Calculated properties

crystal; symmetry; case; functional; remark; result; measured
Ti2Al7C; R-3m, rhombohedral; -; PBEsol; -; net magnetization 0.00 Bohr magnetons per atom; -
La2Rh3Cd; R-3m, rhombohedral; -; the learned potential PET-MAD, at its own relaxed structure and not DFT's; -; "equilibrium volume predicted by a machine-learned interatomic potential 20.06 A^3/atom; formation energy ΔE_f with structures relaxed and evaluated by a machine-learned interatomic potential -0.624 eV per atom; ΔE_MLIP vs. competing phases (all phases MLIP-relaxed) 81 meV per atom"; -
SnS2; P63/mmc; temperature: 600, doping: 20; r2SCAN; -; "electron m*_cond at n = 10²⁰ cm⁻³ and 600 K 0.51 mₑ; n-type N_v*K* at 600 K and a carrier density of 10²⁰ cm⁻³ 3.8; n-type PF_max (best axis, 600 K, τ = 10 fs) 46.5 μW/(cm K²); hole m*_cond at p = 10²⁰ cm⁻³ and 600 K 1.33 mₑ; p-type Fermi surface complexity factor N_v*K* at 10²⁰ cm⁻³ and 600 K 10.1; maximum p-type power factor along the best axis at 600 K (τ = 10 fs) 110.1 μW/(cm K²)"; -
Cs3YF6; I4/mmm, tetragonal; -; r2SCAN+rVV10; -; net magnetization 0.00 Bohr magnetons per atom; -
NaCu2O3; Pmmn, orthorhombic; -; r2SCAN; -; net magnetization 0.00 Bohr magnetons per atom; -
Pd2TeCl2; C2/c, monoclinic; -; r2SCAN+rVV10; -; net magnetization 0.00 Bohr magnetons per atom; -
magnesium metagermanate; C2/m, monoclinic; -; r2SCAN; -; "D_calc 4.44 g/cm^3; energy relative to the most stable decomposition products 8 meV per atom; cohesive energy (E_coh) 5.17 eV per atom"; MgGeO3 (ilmenite, R-3): density = 4.97 g/cm³
gersdorffite-P213 (nickel arsenic sulfide); -; -; r2SCAN; -; "D_calc 6.02 g/cm^3; energy relative to the most stable decomposition products -21 meV per atom; cohesive energy (E_coh) 3.87 eV per atom; Fermi-level density of states 0.50 per eV per atom"; density = 5.964 g/cm³ (gersdorffite, 299 K, X-ray diffraction)
CaZnTi2O6; P42/nmc, tetragonal; -; an independent-particle absorption spectrum (r2SCAN, shifted to HSE06's gap); -; "birefringence (λ = 589 nm) 0.019; n(589 nm) 2.39; calculated absorption onset relative to the band gap 0.31 eV"; -
Nb2Pd; I4/mmm; -; r2SCAN; -; "photon-energy span of the hyperbolic band 0.00 eV; C* (CIE L*C*h) 2; color coordinate L* 82; a* value 0.00; b* color value (+ yellow, − blue) 2; smallest principal value of ħω_p 4.70 eV"; -
YRhSi; Pnma, orthorhombic; -; r2SCAN, for the best-conducting or the mean polarisation; -; first plasmon energy E_p (best-conducting or mean polarisation) 16.37 eV; -
Ra3PbO; Pm-3m; -; r2SCAN+rVV10; -; net magnetization 0.00 Bohr magnetons per atom; -
MgAl2Ge2; P-3m1, trigonal; -; phonons alone in PBEsol, at 300 K; -; electron mean free path at 300 K 6.7 nm; -
CsLuCdTe2Se; Cmcm, orthorhombic; -; r2SCAN+rVV10 with independent particles and r2SCAN+rVV10's gap; -; "high-frequency dielectric constant ε_∞ in the independent-particle approximation 6.57; variation of the optical absorption onset with polarisation 0.58 eV"; -
PbTaS2; P63/mmc, hexagonal; -; r2SCAN, from the Fermi surface; -; mean intraband plasma frequency 4.47 eV; -
potassium pentavanadate; P31m, trigonal; -; at 0 K, r2SCAN; -; "largest clamped electro-optic coefficient 12.51 pm/V; maximum clamped electro-optic figure of merit n³r 99.0 pm/V; maximum clamped EO figure of merit n³r/ε_r (ε_r in the field direction) 4.34 pm/V"; -
lanthanum diiodide; I4/mmm, tetragonal; -; r2SCAN+rVV10; -; "ω_p (maximum over directions) 2.98 eV; middle plasma frequency divided by the lowest 4.6"; -
Zr3AsSe3; Cm, monoclinic; -; r2SCAN, from the Fermi surface; -; mean intraband plasma frequency 2.65 eV; -
Cs2Ra2SnTe; P21/m, monoclinic; -; r2SCAN; -; heat of formation -0.89 eV per atom; -
BeCN2; R3m, rhombohedral; -; r2SCAN; -; ε_s 6.9; -
SnBH3S; P3m1, trigonal; -; r2SCAN+rVV10; -; net magnetization 0.00 Bohr magnetons per atom; -
Y2Ni2Ga7Ge; I4mm, tetragonal; -; r2SCAN, from the optical spectrum; -; Drude plasma energy ħω_p 4.51 eV; -
Cs2HfP2; Ibam, orthorhombic; -; GW (G₀W₀@r2SCAN); -; calculated band gap E_g 1.82 eV; -
CsAuTe; Pmma, orthorhombic; -; HSE06; -; calculated band gap E_g 1.78 eV; -
Ta3Si2N6; P-3m1, trigonal; -; r2SCAN+rVV10; -; "plasmonic FOM (−Re ε/Im ε) at 633 nm 0.85; reflectance at 633 nm 63 %"; -
ZrCuGe; I4/mmm, tetragonal; -; PBEsol; -; square-wire resistivity ρ (w = 8 nm, T = 300 K) 30.8 micro-ohm cm; -
boron nitride; F-43m, cubic; -; HSE06; -; calculated minimum vertical gap between the valence and conduction bands 10.62 eV; BN (hexagonal (layered), P63/mmc): smallest direct gap = 6.42 eV (film, 300 K, photocurrent excitation spectroscopy)
sodium metasilicate; Cc, monoclinic; -; r2SCAN+rVV10; without LO-TO splitting; highest optical phonon frequency at Γ 1021 1/cm; -
NaBe4P3; R-3m, rhombohedral; -; r2SCAN+rVV10; without LO-TO splitting; highest optical phonon frequency at Γ 688 1/cm; -
Pd2Au; Pnma, orthorhombic; element: Au; r2SCAN, harmonic; -; square root of the one-axis MSD of gold atoms at 298 K calculated with the r²SCAN functional 0.077 Å; -
beta-gallium oxide; C2/m, monoclinic; -; evGW0; -; calculated band gap E_g 5.20 eV; band gap = 4.6 eV (beta, monoclinic, powder, 300 K, diffuse reflectance)
KLiBe2F6; P3; -; r2SCAN+rVV10; -; "D_calc 1.80 g/cm^3; cohesive energy (E_coh) 4.91 eV per atom"; -